{"formula": "TaVIr2", "sg": "P4/mmm, No. 123", "xc": "PET-OMat-S (machine-learned potential)", "Hill shear modulus [GPa]": 120.3, "VRH Young's modulus [GPa]": 312.9, "elastic modulus C11 [GPa]": 455.5, "elastic modulus C12 [GPa]": 139.9, "elastic modulus C13 [GPa]": 184.4, "elastic modulus C33 [GPa]": 424.2}
{"formula": "TiSiC2", "sg": "P63mc, No. 186", "xc": "HSE06", "calculated band-gap energy [eV]": 2.0}
{"formula": "ordered In0.25Al0.75N", "sg": "P3m1, No. 156", "case": "same cell size and shape as InGa3N4", "xc": "r²SCAN", "remark": "without LO-TO splitting", "highest Γ-point phonon frequency [cm-1]": 773}
{"formula": "Li2ClF", "sg": "P4/mmm, No. 123", "case": "+3% [100] uniaxial strain", "xc": "revTPSS", "E_strained − E_unstrained [meV per atom]": 2.400, "uniaxial tensile stress (negative in compression) [GPa]": 2.158}
{"formula": "YbReMnSb2", "sg": "P3m1, No. 156", "case": "P = 4 GPa", "xc": "PBE", "ΔV/V [%]": -4.877}
{"formula": "2H-zinc monosulfide", "experiment": "volume = 19.81 Å³/atom (diffraction)", "xc": "r²SCAN", "average volume per atom [Å³/atom]": 20}
{"formula": "TiNbS4", "sg": "Cmmm, No. 65", "xc": "PBEsol", "ρ_calc [g cm⁻³]": 3.845, "mean nearest-neighbor separation [Å]": 2.378, "a [Å]": 8.308, "b lattice parameter [Å]": 8.426, "unit cell dimension c [Å]": 3.319, "mean S-site bond distance (CN = 3) [Å]": 2.412}
{"formula": "Mo2S2SeTe", "sg": "P3m1, No. 156", "case": "+2% [11-20] uniaxial strain", "xc": "PBE+D3(BJ)", "a [Å]": 3.264, "unit cell dimension c [Å]": 12.57, "ρ_calc [g cm⁻³]": 6.543, "mean nearest-neighbor separation [Å]": 2.494, "minimum first-shell distance around S [Å]": 2.420, "largest S–ligand distance in the first coordination shell [Å]": 2.439}
{"formula": "BaFeO3", "sg": "Pm-3m, No. 221", "experiment": "saturation moment per atom = 0.7 μB (cubic perovskite, powder, in a saturating field, magnetisation)", "xc": "LDA", "total magnetic moment per atom [μ_B/atom]": 0.7}
{"formula": "InGaSe2", "sg": "P-6m2", "case": "on the lattice of InGaS2", "xc": "HSE06@PBE", "calculated minimum vertical band gap [eV]": 1.651}
{"formula": "VO2", "sg": "P21/c", "case": "on the lattice of HfO2", "xc": "PBEsol", "remark": "doubtful", "largest single-site spin moment (m_max) [Bohr magnetons]": 0.784}
{"formula": "ordered Ge0.25Si0.75", "sg": "P3m1, No. 156", "case": "+2.4% (0001) biaxial strain", "xc": "GFN1-xTB (tight binding)", "directional harmonic mean hole mass ⟨1/m_h*⟩⁻¹ [m_e]": 0.299, "E_strained − E_unstrained [meV per atom]": 13.31, "average in-plane normal stress (+ tensile, − compressive) [GPa]": 3.745}
{"formula": "Sr2TiCoO6", "sg": "P4/mmm, No. 123", "xc": "PBE", "remark": "doubtful: it includes the strain energy of another functional's geometry", "ΔE_f [eV atom⁻¹]": -2.4}
{"formula": "W2Mo", "sg": "P-3m1, No. 164", "case": "-1.5% (0001) biaxial strain", "xc": "PBEsol", "strain along the (0001) plane normal [%]": 1.420}
{"formula": "C15 MgCu2", "xc": "SevenNet-0 (machine-learned potential)", "lowest optical phonon frequency at Γ (imaginary shown as negative) [cm-1]": 88.13}
{"formula": "YZrCl2", "case": "free-standing 2D crystal, in-plane ε_xx = ε_yy = +3.6%", "xc": "PET-MAD-S 1.6 (machine-learned potential)", "lowest optical phonon frequency at Γ (imaginary shown as negative) [cm-1]": 70.62}
{"formula": "ordered BeI1.25Br0.75", "sg": "P1, No. 1", "case": "-0.5% (001) biaxial strain", "xc": "PBE+D3(BJ)", "average volume per atom [Å³/atom]": 31}
{"formula": "Mn4H5", "sg": "P-42m, No. 111", "xc": "PET-OMat-S (machine-learned potential)", "remark": "without LO-TO splitting", "highest Γ-point phonon frequency [cm-1]": 1252}
{"formula": "Al2AsSb", "sg": "P-4m2", "xc": "PBE", "Hill shear modulus [GPa]": 34.40, "VRH Young's modulus [GPa]": 85.82, "elastic modulus C11 [GPa]": 108.6, "elastic modulus C12 [GPa]": 20.93, "elastic modulus C13 [GPa]": 40.37}
{"formula": "ordered In0.5Ga0.5Sb", "sg": "P3m1, No. 156", "xc": "PET-OMat-S (machine-learned potential)", "bulk elastic modulus [GPa]": 39}
{"formula": "SnGeSeTe", "case": "free-standing 2D crystal, uniaxially strained in-plane by +0.8%, normal to a shortest lattice vector", "xc": "HSE06@PBE", "remark": "doubtful: the step to a band edge, which was taken from another method's bands, may not hold here", "calculated band-gap energy [eV]": 0.8}
{"formula": "Ir3Co", "sg": "Cmmm, No. 65", "case": "+1.5% (001) biaxial strain", "xc": "PW91", "total magnetic moment per atom [μ_B/atom]": 0.0}
{"formula": "GeSSe", "sg": "P3m1", "xc": "LDA", "remark": "without LO-TO splitting", "highest Γ-point phonon frequency [cm-1]": 346}
{"formula": "thallium hexachlorostannate", "sg": "Fm-3m, No. 225", "case": "-1.2% (001) biaxial strain", "xc": "r²SCAN", "ρ_calc [g cm⁻³]": 4.941, "mean nearest-neighbor separation [Å]": 2.677, "minimum first-shell distance around Cl [Å]": 2.438, "largest Cl–ligand distance in the first coordination shell [Å]": 2.451, "strain along the (001) plane normal [%]": 1.271}